When BBeH<sub>5</sub> (C2, no. 5) is calculated with r2SCAN, the cell volume per atom is 9 Å3/atom.

When ThNi2Pt3 (P6/mmm) is calculated with r2SCAN, the magnetic moment is 0.2 Bohr magnetons per atom.

When Rb2OsO2Cl4 (I4/mmm) is calculated with r²SCAN+rVV10, the cell volume per atom is 25 Å3/atom.

When BiGaO<sub>3</sub> (R3c, no. 161) is calculated with r2SCAN, the volumetric mass density is 8.93 g cm⁻³, the energy relative to the most stable decomposition products is 48 meV atom⁻¹ and the energy of cohesion is 4.35 eV atom⁻¹.

We ran PBE on TiMoS2 (P-3m1) and found that its magnetic moment is 0.0 Bohr magnetons per atom.

When C<sub>2</sub>O<sub>4</sub>Rb<sub>2</sub> (Cmmm, no. 65) is calculated with r2SCAN, the volumetric mass density is 3.29 g cm⁻³ and the energy of cohesion is 5.17 eV atom⁻¹.

We ran r²SCAN+rVV10 on Ge<sub>2</sub>InLi<sub>3</sub>Zn (R3m, no. 160) and found that its cell volume per atom is 17 Å3/atom.

When beta-Cu<sub>2</sub>HgI<sub>4</sub> is calculated with r²SCAN+rVV10, the magnetic moment is 0.0 Bohr magnetons per atom.

When double perovskite FeO<sub>6</sub>ReSr<sub>2</sub> (I4/m, no. 87) is calculated with r2SCAN, the volumetric mass density is 6.98 g cm⁻³, the energy relative to the most stable decomposition products is -35 meV atom⁻¹, the energy of cohesion is 5.71 eV atom⁻¹ and the Fermi-level density of states is 0.26 per eV per atom.

When K2CuTaSe4 (Fddd) is calculated with r²SCANh, the magnetic moment is 0.0 Bohr magnetons per atom.

Measurements on TlPdF3 (Pm-3m) find a density of 7.67 g/cm³ (perovskite, X-ray). When TlPdF3 (Pm-3m) is calculated with r2SCAN, the volumetric mass density is 7.68 g cm⁻³, the energy relative to the most stable decomposition products is -44 meV atom⁻¹ and the energy of cohesion is 3.44 eV atom⁻¹.

When h-N<sub>3</sub>W<sub>2</sub> is calculated with r2SCAN, the volumetric mass density is 11.80 g cm⁻³, the energy relative to the most stable decomposition products is 376 meV atom⁻¹, the energy of cohesion is 6.25 eV atom⁻¹ and the Fermi-level density of states is 0.37 per eV per atom.

We ran r2SCAN on NaO<sub>6</sub>TaW (Ima2, no. 46) and found that its shear modulus G is 59.4 GPa and its Young's modulus E is 148 GPa.

We ran r2SCAN on AlOsY (Pnma, no. 62) (no spin) and found that its bulk modulus B<sub>0</sub> is 122 GPa.

When Cl<sub>4</sub>FeRb<sub>2</sub> (I4/mmm, no. 139) is calculated with r²SCAN+U, the maximum local moment m<sub>max</sub> is 3.60 Bohr magnetons, the μ<sub>0M</sub> is 0.00 T and the energy of the lowest non-ferromagnetic order relative to the ferromagnetic state is -39 meV per magnetic atom.

When PbTe<sub>2</sub>Tl<sub>2</sub> (R-3m, no. 166) is calculated with rev-vdW-DF2, the volumetric mass density is 8.07 g cm⁻³ and the Fermi-level density of states is 0.01 per eV per atom.

We ran PBE on ZrB6 (Pm-3m) and found that its cell volume per atom is 10 Å3/atom.

We ran r2SCAN on Eu<sub>2</sub>H<sub>2</sub>N<sub>2</sub>Ru (I4/mmm, no. 139) and found that its cell volume per atom is 12 Å3/atom.

We ran r²SCAN+U on Ce<sub>3</sub>O<sub>10</sub>U<sub>2</sub> (R-3m, no. 166) and found that its volumetric mass density is 8.64 g cm⁻³, its energy relative to the most stable decomposition products is 27 meV atom⁻¹ and its Fermi-level density of states is 0.49 per eV per atom.

We ran r2SCAN on La<sub>2</sub>NiO<sub>6</sub>V (P2<sub>1</sub>/c, no. 14) and found that its cell volume per atom is 12 Å3/atom.

When Cl<sub>6</sub>K<sub>2</sub>Pb (Fm-3m, no. 225) is calculated with r²SCAN+rVV10, the cell volume per atom is 28 Å3/atom.

We ran r2SCAN on ordered MnRh<sub>2</sub>Se<sub>1.5</sub>S<sub>2.5</sub> (Pm, no. 6) and found that its volumetric mass density is 6.01 g cm⁻³, its energy relative to the most stable decomposition products is 53 meV atom⁻¹ and its energy of cohesion is 4.29 eV atom⁻¹.

We ran r²SCAN+rVV10 on I<sub>2</sub>La<sub>2</sub>Sb (P-3m1, no. 164) and found that its magnetic moment is 0.0 Bohr magnetons per atom.

In experiments on FKNb4O5 (P4/mmm), the volume is 13.15 Å³/atom (diffraction). We ran r2SCAN on FKNb<sub>4</sub>O<sub>5</sub> (P4/mmm, no. 123) and found that its cell volume per atom is 13 Å3/atom.

We ran r2SCAN on Rh<sub>4</sub>SbScTi<sub>2</sub> (I4/mmm, no. 139) (remark: the magnetic order is undecided) and found that its maximum local moment m<sub>max</sub> is 0.33 Bohr magnetons, its μ<sub>0M</sub> is 0.08 T, its magnitude of the spin polarisation P at the Fermi energy is 41 % and its energy of the lowest non-ferromagnetic order relative to the ferromagnetic state is 4 meV per magnetic atom.

We ran HSE06 on Fe<sub>2</sub>Se<sub>4</sub>Zn (I-4, no. 82) and found that its cell volume per atom is 24 Å3/atom.

When CCo<sub>2</sub>Fe<sub>4</sub>Ni<sub>2</sub> (I4/mmm, no. 139) is calculated with r2SCAN, the ΔE<sub>f</sub> is 0.0 eV atom⁻¹.

When Li2Ta2Ir3Al (R3m) is calculated with PBE, the volumetric mass density is 13.84 g cm⁻³ and the energy of cohesion is 6.22 eV atom⁻¹.

We ran PBE on KAlTe2 (I4/mcm) and found that its cell volume per atom is 34 Å3/atom.

When BBiO<sub>3</sub> (P2<sub>1</sub>/c, no. 14) is calculated with HSE06, the ΔE<sub>f</sub> is -1.9 eV atom⁻¹.

When ILaO<sub>2</sub>Sr (Cmcm, no. 63) is calculated with r²SCAN+rVV10, the magnetic moment is 0.0 Bohr magnetons per atom.

We ran r2SCAN on Li4CO4 (Cmcm) and found that its volumetric mass density is 2.47 g cm⁻³, its energy relative to the most stable decomposition products is 141 meV atom⁻¹ and its energy of cohesion is 4.68 eV atom⁻¹.